DFT results

We ran DFT (PBEsol) on MgIrRuCoC (Pmmm) and found that its energy of formation is 0.0 eV/atom.
When intermetallic La3Cu2Cd4 (C2/m) is calculated with r²SCAN+SOC, the density of states within about 0.2 eV of the Fermi level is 0.735 states/eV per atom.
We ran r²SCAN+rVV10 on FeS6F2 (P-1) (spins alternating (100) planes) and found that its calculated band gap is 1.3 eV.
When aluminum lanthanum silicide (Al2LaSi2) (P4/mmm) is calculated with AM05, the volume is 19 Å³/atom.
When intermetallic Rh5Pt (Cmmm) is calculated with HSEsol, the calculated band gap is 0.0 eV.
We ran hybrid DFT (HSE06) on intermetallic Cu2PtNiAl4 (Pmmm) and found that its density of states within about 0.4 eV of the Fermi level is 0.190 states/eV per atom.
We ran DFT (PBEsol) on Ir2Mg2TiZn2Zr (P-4m2) and found that its energy of formation is -0.4 eV/atom.
When BrINa2 (Imma) is calculated with MACE-MPA-0 (machine-learned potential), the energy relative to the R-3m order is 3.514 meV/atom.
When intermetallic W4Cr9 (R-3m) (-0.8% (0001) biaxial strain) is calculated with DFT (r2SCAN), the lattice constant a is 4.683 Å, the lattice constant c is 26.16 Å, the density is 12.06 g/cm³, the mean distance to the nearest neighbour is 2.441 Å, the shortest distance from W to its first shell of neighbours is 2.692 Å and the longest distance from W to its first shell of neighbours is 2.934 Å.
We ran AM05 on intermetallic LaAu2Li2 (I4/mmm) (-1.6% (001) biaxial strain) and found that its density of states within about 0.2 eV of the Fermi level is 0.470 states/eV per atom, its energy relative to the unstrained cell is 2.987 meV/atom and its mean in-plane stress, positive in tension is -1.547 GPa.
When bismuth indium selenide (BiInSe3) (R3m) is calculated with HSE06+D3, the calculated smallest direct gap is 1.379 eV and the hole mass (harmonic mean over directions) is 0.569 m_e.
When intermetallic Ti2Co5NiAl4 (I4/mmm) (+1.5% uniaxial deformation along [001]) is calculated with HISS (remark: doubtful: the cells may differ in a second way, such as a distortion that only some of them made, so their differences needn't come from the stated change), the density of states within about 0.4 eV of the Fermi level is 0.341 states/eV per atom, the energy relative to the unstrained cell is -10.17 meV/atom and the uniaxial stress, positive in tension is -4.024 GPa.
We ran DFT (r2SCAN) on face-centered cubic tungsten and found that its density is 18.79 g/cm³, its mean distance to the nearest neighbour is 2.843 Å, its lattice constant a is 4.021 Å and its mean distance from the W site to its 12 nearest neighbours is 2.843 Å. Experimentally, W (cubic close packed, Fm-3m) has a = 4.17 Å (film, evaporated on to cold surface). Experimentally, W (cubic, Im-3m) has a density of 19.35 g/cm³ (293 K).
We ran BLYP on HfCoGe (Pnma) (+2.4% biaxial strain in the (001) plane) (remark: doubtful: the average over energy may be far from the value at the Fermi level itself, and can even change the other way) and found that its density of states within about 0.4 eV of the Fermi level is 0.709 states/eV per atom.
When iron palladium boride (Fe2PdB2) (P4/mbm) is calculated with SevenNet-0 (machine-learned potential) (remark: doubtful: it relaxed to a cell whose proportions differ from the given one's by over 8%), the energy of formation is -0.1 eV/atom.
We ran CHGNet 0.3.0 (machine-learned potential) on B11 AuTi (P4/nmm) (+0.8% uniaxial deformation along [001]) (remark: doubtful: it relaxed to a cell whose proportions differ from the given one's by over 8%) and found that its energy relative to the unstrained cell is 0.187 meV/atom and its uniaxial stress, positive in tension is 0.479 GPa.
We ran DFT (PBEsol) on AgAlGeO4 (I-4) (+2.4% (001) biaxial strain, out-of-plane dimension fixed) and found that its calculated band gap is 0.8 eV.
When tantalum iron phosphide (TaFeP) (Pnma) is calculated with PET-OMat-S (machine-learned potential), the energy of formation is -0.8 eV/atom.
We ran SCAN on Ba2O5P2 (P4/mmm) (remark: doubtful: it includes the strain energy of another functional's geometry) and found that its energy of formation is -2.0 eV/atom.
When intermetallic IrCu6 (C2/m) is calculated with DFT (PBEsol), the volume is 12 Å³/atom.
We ran DFT (r2SCAN) on indium gallium aluminum nitride (In5Ga2AlN8) (P3m1) (under +1.12% shear between [1-100] and [11-20]) and found that its energy relative to the unstrained cell is 0.378 meV/atom and its shear stress is 0.777 GPa.
We ran SevenNet-l3i5 (machine-learned potential) on V2Os (P-3m1) and found that its bulk modulus is 228 GPa.
When Ag12Sn2BiP (I4/mmm) is calculated with DFT (r2SCAN), the density is 9.803 g/cm³, the mean distance to the nearest neighbour is 2.926 Å, the lattice constant a is 6.055 Å, the lattice constant c is 16.37 Å and the mean distance from the P site to its 12 nearest neighbours is 2.939 Å.
We ran hybrid DFT (HSE06) on iron silicide (Fe5Si) (P4/mmm) and found that its elastic constant C13 is 83.41 GPa, its elastic constant C33 is 302.7 GPa, its elastic constant C44 is 39.46 GPa, its largest spin moment on one atom is 3.112 μB and its Poisson's ratio (Hill average) is 0.306.
We ran DFT (r2SCAN) on potassium titanium selenide (KTiSe2) (C2/c) and found that its mean distance from the K site to its 8 nearest neighbours is 3.638 Å.
We ran SevenNet-l3i5 (machine-learned potential) on intermetallic MnNi3Al2 (P4/mmm) (remark: without LO-TO splitting) and found that its top optical phonon is 291 cm-1.
When A15 V3Sn (Pm-3n) is calculated with r²SCAN+SOC, the volume is 15 Å³/atom. When it is measured, the volume is 15.23 Å³/atom (diffraction).
We ran DFT (PBEsol) on silver (Ag) (R-3m) and found that its volume is 17 Å³/atom. Experiment gives Ag (Fm-3m) a volume of 17.05 Å³/atom (293 K, diffraction).
When SrAgAs (P-6m2) is calculated with PET-MAD-S 1.6 (machine-learned potential), the elastic constant C44 is 21.24 GPa, the Poisson's ratio (Hill average) is 0.257, the longitudinal speed of sound in a polycrystal is 3.950 km/s, the transverse speed of sound in a polycrystal is 2.259 km/s and the elastic Debye temperature is 254.7 K. When SrAgAs (P63/mmc) is measured, the Debye temperature is 220 K (single crystal, calorimetric, low-temperature Cp/T fit with T^3 and T^5 terms).
When MgZnS2 (P-4m2) (-0.75% biaxial strain in the (001) plane) is calculated with GW (G0W0@HSE06), the calculated band gap is 4.6 eV.
When rocksalt barium sulfide (Fm-3m) is calculated with DFT (PBEsol), the volume is 32 Å³/atom. Experimentally, it has a volume of 32.58 Å³/atom (diffraction).
When magnesium gallium hafnium oxide (MgGa2HfO6) (R3) (+3% uniaxial deformation along [0001]) is calculated with DFT (PBEsol), the energy relative to the unstrained cell is 6.176 meV/atom and the uniaxial stress, positive in tension is 6.492 GPa.